First-principles data

- monoclinic Ta<sub>3</sub>Ge<sub>4</sub>Si<sub>2</sub> (C2): DFT-PBEsol density of states within about 0.2 eV of the Fermi energy 0.393 states/eV per atom
- BaCd2P2 (P-3m1): PBE0 calculated max. energy gap near E<sub>F</sub> 2.164 eV, calculated energy gap between occupied and unoccupied states 2.164 eV [experiment: band gap = 1.51 eV (extrapolated with Varshni's formula, for 0 K, by photoluminescence)]
- monoclinic WMoGeSi<sub>3</sub> (Cm): revTPSS (remark: doubtful: it includes the strain energy of another functional's geometry) formation energy from the elements -0.48 eV per atom
- orthorhombic MgAlB<sub>4</sub> (Immm), (100)-oriented surface, 4.6 Å thin film: DFT-PBEsol surface energy per unit area 2.80 J m⁻²
- monoclinic HfZrSe<sub>4</sub> (C2/m), nanosheet, thickness 1 layer: PBE+D3(BJ) cleavage energy E<sub>cl</sub> 0.44 J m⁻²
- tetragonal Si<sub>5</sub>GeC<sub>2</sub> (I-42m): PET-OMAD-S (machine-learned potential) formation energy from the elements 0.22 eV per atom
- AuBe5-type ZrNi5 (F-43m), Ti substituting for Zr, 1 in 4: DFT-PBE (remark: doubtful) density of states within about 0.4 eV of the Fermi energy 1.146 states/eV per atom, spin polarization near the Fermi level -16.01 %, total spin magnetic moment of the cell 1.948 Bohr magnetons
- Pt4InSb (C2/m), (010) surface, 5.9 Å film: DFT-PBE (remark: doubtful: it includes the strain energy of another functional's geometry) surface energy per unit area 1.26 J m⁻²